{"formula": "ScGe2SbTe5", "sg": "P3m1", "case": "-1.2% biaxial strain in the (0001) plane", "xc": "rev-vdW-DF2", "remark": "doubtful", "mean electron effective mass [electron masses]": 0.47}
{"formula": "Sr4V3RuO12", "sg": "Im-3m", "xc": "PBE+U", "formation energy [eV per atom]": -2.75}
{"formula": "HgO", "sg": "P3221", "case": "+1.5% uniaxial strain along [1-100]", "xc": "PBE+D3", "energy relative to the unstrained cell [meV/atom]": 0.725, "uniaxial stress, positive in tension [GPa]": 0.944}
{"formula": "ordered ZnS0.6Se0.2Te0.2", "sg": "Imm2", "xc": "DFT-PBEsol", "mean electron effective mass [electron masses]": 0.13}
{"formula": "YSc5In2N8", "sg": "R3m", "xc": "r2SCAN+D3(BJ)", "mean electron effective mass [electron masses]": 0.49}
{"formula": "LiF", "xc": "PET-MAD-S 1.6 (machine-learned potential)", "shear modulus (Hill average) [GPa]": 52.17, "Young's modulus (Hill average) [GPa]": 125.5, "elastic constant C11 [GPa]": 124.6, "elastic constant C12 [GPa]": 43.35, "elastic constant C44 [GPa]": 61.70, "Poisson's ratio (Hill average)": 0.203, "experiment": "shear modulus = 45 GPa, Young's modulus = 113 GPa (polycrystal, 298 K), C11 = 119 GPa (single crystal, 298 K), C12 = 47.67 GPa (NaCl type, single crystal, 298 K, adiabatic), C44 = 63.64 GPa (NaCl type, single crystal, 298 K, adiabatic), Poisson's ratio = 0.216 (isotropic average of measured elastic constants)"}
{"formula": "HfWO5", "sg": "Amm2", "case": "on the lattice of TiWO5", "xc": "DFT-PBE", "mean distance to the nearest neighbour [Å]": 1.882, "mean distance from the Hf site to its 5 nearest neighbours [Å]": 1.987}
{"formula": "Sr2InSbN4", "sg": "C2/m", "xc": "DFT-PBE", "volume [Å³ per atom]": 14.9}
{"formula": "ordered Ga0.5Al0.5N", "sg": "P3m1", "xc": "GLLB-SC", "mean electron effective mass [electron masses]": 0.27}
{"formula": "RhCuAl4", "sg": "I422", "case": "+1% uniaxial strain along [110]", "xc": "AM05", "density of states within about 0.2 eV of the Fermi level [states/eV per atom]": 0.374, "energy relative to the unstrained cell [meV/atom]": 0.614, "uniaxial stress, positive in tension [GPa]": 1.430}
{"formula": "Hf4CN3", "sg": "Cmmm", "case": "+1% biaxial strain in the (001) plane, other dimensions held", "xc": "rev-vdW-DF2", "density of states within about 0.2 eV of the Fermi level [states/eV per atom]": 0.273}
{"formula": "Ga3PAs2", "sg": "Cm", "case": "Cm order", "xc": "DFT-PBEsol", "volume [Å³ per atom]": 21.8}
{"formula": "TiSi3O8", "sg": "R-3m", "case": "R-3m order with 50% unlike pairs", "xc": "DFT-PBE", "energy relative to the R3m order with 50% unlike pairs [meV/atom]": 0.055}
{"formula": "Ni2AuSn", "sg": "Fm-3m", "xc": "MACE-MPA-0 (machine-learned potential)", "lowest optical phonon at the zone centre (negative if imaginary) [cm⁻¹]": 115.6}
{"formula": "ordered Ga0.5Al0.5BN2", "sg": "P3m1", "xc": "DFT-PBEsol", "mean electron effective mass [electron masses]": 0.71}
{"formula": "Pb2SnTiO6", "sg": "Pmm2", "xc": "DFT-PBE", "remark": "doubtful", "hole mass (harmonic mean over directions) [m_e]": 0.678}
{"formula": "AlTaO4", "sg": "I41/a", "xc": "MS2", "remark": "doubtful: it includes the strain energy of another functional's geometry", "formation energy [eV per atom]": -3.04}
{"formula": "AuAlSSe", "sg": "R3m", "xc": "DFT-PBE", "volume [Å³ per atom]": 18.9}
{"formula": "ordered Ta0.5Nb0.5C", "sg": "R-3m", "case": "+2.25% biaxial strain in the (0001) plane, other dimensions held", "xc": "DFT (LDA)", "mean distance to the nearest neighbour [Å]": 2.234, "shortest distance from C to its first shell of neighbours [Å]": 2.229, "longest distance from C to its first shell of neighbours [Å]": 2.250}
{"formula": "CaMg4Nd", "sg": "F-43m", "xc": "MACE-MPA-0 (machine-learned potential)", "remark": "not the ground state", "bulk modulus [GPa]": 32}
{"formula": "NaLiTaO2", "sg": "Cm", "xc": "DFT-PBEsol", "density of states within about 0.4 eV of the Fermi level [states/eV per atom]": 0.277}
{"formula": "hexagonal diamond Si", "sg": "P63/mmc", "case": "-1% biaxial strain in the (10-10) plane", "xc": "DFT-PBE", "lowest optical phonon at the zone centre (negative if imaginary) [cm⁻¹]": 96.33}
{"formula": "ZrSiCSn", "sg": "Pmm2", "xc": "DFT-r2SCAN", "density [g/cm³]": 5.584, "mean distance to the nearest neighbour [Å]": 2.183, "lattice constant a [Å]": 3.058, "lattice constant b [Å]": 3.265, "lattice constant c [Å]": 7.448, "mean distance from the Zr site to its 2 nearest neighbours [Å]": 2.837}
{"formula": "ordered Al0.25In0.75P", "sg": "Cm", "xc": "DFT (LDA)", "volume [Å³ per atom]": 23.5}
{"formula": "trigonal Te", "sg": "P3121", "case": "-0.5% biaxial strain in the (0001) plane", "xc": "DFT-PBEsol", "lowest optical phonon at the zone centre (negative if imaginary) [cm⁻¹]": 81.69}
{"formula": "Sr2HfTiO6", "sg": "P4/mmm", "xc": "MACE-MPA-0 (machine-learned potential)", "elastic constant C44 [GPa]": 92.02}
{"formula": "MnFeCo2", "sg": "P2/m", "case": "+2.4% biaxial strain in the (010) plane, other dimensions held", "xc": "MEAM (force field)", "energy relative to the unstrained cell [meV/atom]": 16.57, "mean in-plane stress, positive in tension [GPa]": 9.128}
{"formula": "ordered Sn0.75Ge0.25O2", "sg": "Pmmm", "xc": "DFT-r2SCAN", "mean electron effective mass [electron masses]": 0.21}
{"formula": "TaNb2VO10", "sg": "Pm", "case": "-1.2% uniaxial strain along [010]", "xc": "PET-OMat-S+D3(BJ) (machine-learned potential)", "energy relative to the unstrained cell [meV/atom]": 1.329, "uniaxial stress, positive in tension [GPa]": -2.543}
{"formula": "ordered WSe1.5S0.5", "case": "two-dimensional crystal, +1.2% biaxial strain in its plane", "xc": "HSE06@PBE", "calculated smallest direct gap [eV]": 2.003}
{"formula": "WMoPt3Al7", "sg": "P312", "case": "-3% biaxial strain in the (11-20) plane", "xc": "DFT-PBE", "volume [Å³ per atom]": 14.9}
{"formula": "FeNiB", "sg": "Ima2", "xc": "DFT-PBE", "net magnetic moment [μB per atom]": 0.82}